Calculated properties

- O2Si, Au_i migration, α-quartz, 1+ charge state: CCSD(T) embedded in RPA+ (remark: this method missed its lab check) activation energy for migration along [0 0 1] 0.32 eV
- Si-I, Co at an interstitial site (Co_i): HSE06 hybrid DFT magnetic moment (q = +1) 2 Bohr magnetons
- Bi2CoTm6 (P-62m, hexagonal), (11-20) surface, terminated by Tm over 2 Tm: r²SCAN+rVV10 WF 3.17 eV
- ordered Ba0.25Sr0.25Ca0.5Te (P2/m, monoclinic), (10-1) surface, terminated by Te over SrCa, from the bulk band edges: r²SCAN+rVV10 IP 4.78 eV
- O8SeTe3 (P-1, triclinic): r²SCAN+rVV10 atomic volume 14.6 Å^3/atom; vs observed: volume = 14.64 Å³/atom (diffraction)
- hexagonal Sc3In (P63/mmc), (10-11) surface, ending in 2 Sc over ScIn: r2SCAN meta-GGA mean tensile surface stress (τ11 + τ22)/2 1.2 N/m
- BiS2Sc4 (Cmcm, orthorhombic), (001) surface, terminated by Sc over S, Sc and S and, on the other side, terminated by ScBi over Sc: r2SCAN meta-GGA mean surface energy γ 1.18 J/m^2, directionally averaged mean tensile surface stress f 1.0 N/m
- ordered Hf0.5Zr0.5O2 (Pc, monoclinic), substitutional La impurity at the Zr site complexed with a substitutional Sr impurity at the Hf site (LaZr–SrHf), alloy in an ordered configuration: HSE06 hybrid DFT magnetic moment (q = 0) 1 Bohr magnetons, magnetic moment (q = -1) 0 Bohr magnetons, magnetic moment (q = -3) 0 Bohr magnetons
- ZnGaAlO4 (Imma), (001) surface, ending in half a plane of Zn over Al2O4, from the bulk band edges: HSE06 hybrid DFT conduction band minimum below the vacuum level 2.43 eV
- Ca6FeN5 (P63/mcm, hexagonal), (11-22) surface, terminated by N (out of Ca2N) over N, a half-occupied layer of Fe, Ca, 2 Ca, 2 Ca (out of Ca2N) and N: r2SCAN meta-GGA local moment on the iron atoms nearest the surface 0.77 Bohr magnetons
- NTi4 (Cmmm, orthorhombic), (100) surface, terminated by Ti over Ti2N: r2SCAN meta-GGA outward relaxation of surface Ti atoms relative to the slab center -0.15 angstrom
- defect chalcopyrite Al2HgSe4 (I-4, tetragonal), substitutional Mn impurity at the Al site (MnAl), Wyck. 2c, x/a = 0, y/b = 0.5, z/c = 0.25: HSE06 hybrid DFT E(+/0) - E_VBM 0.25 eV, E_CBM - E(+/0) 2.16 eV, E(0/-) - E_VBM 0.61 eV, E_CBM - E(0/-) 1.80 eV
- bixbyite In2O3 (Ia-3, cubic), substitutional Mo impurity at the In site complexed with a substitutional Si impurity at the In site (MoIn–SiIn): HSE06 hybrid DFT Eb ((Mo_In–Si_In)^4+ from Mo_In^3+ + Si_In^+, positive means attraction) -0.29 eV, Eb ((Mo_In–Si_In)^3+ from Mo_In^2+ + Si_In^+, positive means attraction) -0.05 eV, Eb ((Mo_In–Si_In)^2+ from Mo_In^+ + Si_In^+, positive means attraction) -0.01 eV
- Cu3KTe2 (C2/m, monoclinic), substitutional Zn impurity at the Cu site (ZnCu), Wyckoff position 4i (0.09, 0, 0.41): r²SCAN with HSE06 band edges zero-phonon line energy E_ZPL for capture of a hole by the defect with charge 0 0.73 eV, reorganization energy for hole capture by the q = 0 defect 0.23 eV, mean phonon energy of the q → q + 1 hole-capture transition with q = 0 13 meV, Huang–Rhys factor S (lower bound, hole capture, q = 0) 17.7, classical barrier ΔEb for non-radiative hole capture in the 0 charge state 0.26 eV, luminescence band maximum for radiative capture of a hole by the defect with charge 0 0.50 eV
- Zn4TeSe3 (R3m), neutral Te vacancy, Te-rich: r²SCAN+rVV10 defect formation enthalpy ΔHf 2.31 eV
- AgBiF4 (I41/amd), (112) surface, ending in F over F and AgBi: r2SCAN meta-GGA mean tensile surface stress (τ11 + τ22)/2 0.9 N/m
- BiLa6O12 (R-3, rhombohedral), (21-31) surface, terminated by O over O and 2 O: r2SCAN meta-GGA mean tensile surface stress (τ11 + τ22)/2 1.0 N/m
- BaPdAs2 (Cmcm), (010) surface, ending in As over Ba: r2SCAN meta-GGA surface energy per unit area 0.88 J/m^2
- AgO7P2V (P21/c, monoclinic), (001) surface, terminated by 2 O over P2O, 2 O and O, from the bulk band edges: r²SCAN+U conduction band minimum below the vacuum level 7.24 eV
- F3Ga (R-3c, rhombohedral), (11-20) surface, terminated by 2 F over F: r2SCAN meta-GGA E − E_VBM of occupied surface states 1.86 eV, mean tensile surface stress (τ11 + τ22)/2 -0.1 N/m
- Al11NO15 (P1, triclinic), O monovacancy (VO), 1a (0.5, 1.0, 0.25): r²SCAN with HSE06 band edges (remark: further charges may be stable) number of unpaired electrons (q = +2) 0.00, number of unpaired electrons (q = +1) 1, number of unpaired electrons (q = 0) 0.00
- BaSe3 (P-421m), Cl on Se's site, site 4e at 0.19 0.69 0.48, in the growth that favours it most: r²SCAN+rVV10 with HSE06 band edges charge-state +1 formation energy (EF at the VB maximum) 0.39 eV, charge-state 0 formation energy (EF at the VB maximum) 1.06 eV, charge-state -1 formation energy (EF at the VB maximum) 2.12 eV
- Bi2TeS2 (R3m), interstitial H: DD-RSH-CAM E(+/0) - E_VBM 1.08 eV, E_CBM - E(+/0) 0.00 eV
- CCdN2 (R-3m, rhombohedral), substitutional In impurity at the Cd site (InCd), Δμ from equilibrium with the host's decomposition products: r²SCAN with HSE06 band edges charge-state +1 formation energy (EF at the VB maximum) -1.74 eV, charge-state -1 formation energy (EF at the VB maximum) 3.54 eV